{"compound": "tetragonal YC2", "space_group": "I4/mmm", "system": "+2% biaxial strain in the (001) plane, other dimensions held", "method": "HSE", "calculated bandgap energy [eV]": 0.00, "experiment": "unstrained YC2 (CaC2 type (C11a), body-centred tetragonal, I4/mmm): band gap = 0 eV (a metal, no gap)"}
{"compound": "GaMg", "space_group": "Cmmm, orthorhombic", "method": "HSE12", "calculated bandgap energy [eV]": 0.00}
{"compound": "WMoSi4", "space_group": "P4/nmm", "method": "r²SCAN+SOC", "calculated bandgap energy [eV]": 0.00}
{"compound": "Co2RuAl3", "space_group": "P4/mmm", "method": "HSE", "calculated bandgap energy [eV]": 0.00}
{"compound": "cubic BaZrO3", "space_group": "Pm-3m", "system": "+2% uniaxial strain along [001], other dimensions held", "method": "GW (G₀W₀@HSE06)", "calculated bandgap energy [eV]": 5.08, "experiment": "unstrained BaZrO3 (perovskite, Pm-3m): band gap = 5.0 eV (powder, optical spectroscopy)"}
{"compound": "TlCs₂Cl₃", "space_group": "Immm, orthorhombic", "system": "+1.5% biaxial strain parallel to (001)", "method": "HSE", "calculated bandgap energy [eV]": 4.99}
{"compound": "Sn₂HfS₆", "space_group": "R3̄, rhombohedral", "method": "DD-r²SCANH", "calculated bandgap energy [eV]": 1.81}
{"compound": "RuMn", "space_group": "P4/mmm, tetragonal", "method": "PBEsol+DMFT", "calculated bandgap energy [eV]": 0.00}
{"compound": "WCaBa₂O₆", "space_group": "C2/m, monoclinic", "method": "HSE", "calculated bandgap energy [eV]": 4.41, "experiment": "WCaBa2O6 (I4/m): band gap = 3.6 eV (powder, diffuse reflectance)"}
{"compound": "Ga₃InBa", "space_group": "I4̄m2, tetragonal", "system": "+1% biaxial strain parallel to (001)", "method": "HSE", "calculated bandgap energy [eV]": 0.00}
{"compound": "Hf2PtAl3", "space_group": "Cmmm", "method": "HSE", "calculated bandgap energy [eV]": 0.00}
{"compound": "TaTl₂KO₄", "space_group": "Cm, monoclinic", "system": "-0.5% biaxial strain parallel to (001)", "method": "HSE", "calculated bandgap energy [eV]": 3.84}
{"compound": "ZnMgO₂", "space_group": "R3m, rhombohedral", "system": "+1% biaxial strain parallel to (0001)", "method": "HSE06@PBE", "calculated bandgap energy [eV]": 3.43, "experiment": "ZnMgO2 (alloy, P63mc): band gap = 4.5 eV (film)"}
{"compound": "Ba4Y3LuO10", "space_group": "Cm", "system": "-2% biaxial strain in the (010) plane", "method": "DSH+SOC", "calculated bandgap energy [eV]": 5.46}
{"compound": "Y₂H₂O₂SeS", "space_group": "Pm, monoclinic", "method": "mBEEF", "calculated bandgap energy [eV]": 3.26}
{"compound": "TiSn₂Se₄Te₂", "space_group": "C2/m, monoclinic", "method": "HSE06+D3(BJ)", "calculated bandgap energy [eV]": 0.00}